## beta-CuCNS (R3m, no. 160)
PET-OMat-S (machine-learned potential) results
cell volume per atom: 17.5 A^3/atom
measured: CuCNS (Pbca): volume 16.53 Å³/atom (diffraction)

## L12 TiPd$_{3}$
TPSS results
remark: doubtful: the average over energy may be far from the value at the Fermi level itself, and can even change the other way
density of states N(E) averaged over approximately E$_{F}$ ± 0.2 eV: 0.563 states/eV per atom
mean Fermi speed: 2.085 10⁵ m/s

## TaNb3Mo3Al (R3), -1.5% biaxial strain in the (11-20) plane
DFT (PBEsol) results
cell volume per atom: 16.2 A^3/atom

## CdSnSi$_{2}$O$_{6}$ (R$\bar{3}$, no. 148)
r²SCAN+rVV10 results
ΔE$_{f}$: -2.24 eV/atom

## arsenic monosulfide (C2/c, no. 15)
r²SCAN0 results
calculated minimum direct band gap: 3.120 eV

## Hg2Cd3S3Se2 (Imm2)
r2SCAN meta-GGA results
CBM effective mass: 0.06 m0

## Ta6CuAu (P4/mmm)
r2SCAN meta-GGA results
density of states N(E) averaged over approximately E$_{F}$ ± 0.4 eV: 0.839 states/eV per atom

## CoNiAgCu (Pmm2), +0.5% uniaxial strain along [001]
HSE06 hybrid DFT results
calculated energy band gap: 0.00 eV

## Zn2LaAuTe4 (P2/m), at 3 GPa
r2SCAN meta-GGA results
remark: doubtful: the cell's symmetry or starting geometry may have kept it from a lower structure
cell volume per atom: 26.2 A^3/atom

## AlMo$_{3}$ (Fm$\bar{3}$m, no. 225)
DFT (PBEsol) results
bulk modulus B: 232 GPa

## Te$_{2}$O$_{3}$F$_{2}$ (P$\bar{1}$, no. 2), +3.6% uniaxial deformation along [100]
HSE06+BSE results
binding energy of the lowest zero-momentum exciton: 0.615 eV
excitation energy of the lowest-lying bright excitonic state: 4.240 eV
onset of the high-absorption region (α ≥ 10/μm): 4.077 eV
power reflection coefficient at 589 nm: 14.59 %
refractive index at 589 nm: 2.236

## Ni5AgP (P4/mmm)
PET-OMat-S (machine-learned potential) results
remark: without LO-TO splitting
top zone-centre optical mode: 375 1/cm

## Ti$_{3}$MoAl$_{2}$ (P$\bar{3}$m1, no. 164), -1.5% uniaxial deformation along [0001]
r2SCAN meta-GGA results
lattice parameter along the a axis: 4.491 angstrom
lattice constant c: 5.429 angstrom
volumetric mass density: 5.139 g/cm3
avg. NN distance r$_{NN}$: 2.657 angstrom
minimum first-shell distance around Ti: 2.628 angstrom
distance from Ti to its farthest first-shell neighbor: 3.246 angstrom

## lithium orthoniobate (I$\bar{4}$2m, no. 121)
RPA@r²SCAN results
ΔE$_{f}$: -2.54 eV/atom

## Lu$_{3}$InC (Pm$\bar{3}$m, no. 221)
PET-MAD-S 1.6 (machine-learned potential) results
lowest zone-center optical phonon frequency (negative if imaginary): 92.27 1/cm

## Ag$_{3}$InGa$_{2}$Se$_{6}$ (C2/m, no. 12), uniaxial strain ∥ [100]: +4.5%, transverse dimensions constant
DFT (PBEsol) results
density of states N(E) averaged over approximately E$_{F}$ ± 0.4 eV: 0.355 states/eV per atom
energy relative to the unstrained structure: 13.02 meV per atom
uniaxial stress σ (positive in tension): 4.263 GPa